DFT results

As measured, Co2Mn3O8 (Pmn21) has a volume of 10.16 Å³/atom (diffraction).
Q: What does HSE give for Co2Mn3O8 [No. 31]?
A: The cell volume per atom is 10.1 Å³/atom.